DFT results

compound  symmetry  case  experiment  method  remark  result
RbTlTeSe4  Cm  in the unit cell of KTlTeSe4  -  HSE  -  calculated E_gap 1.33 eV
BaSe  P63/mmc  -  BaSe (Fm-3m): highest zone-centre phonon = 100 cm⁻¹ (infrared reflection TO mode)  GGA-PBEsol  without LO-TO splitting  maximum zone-center phonon frequency (no LO-TO splitting) 151 cm-1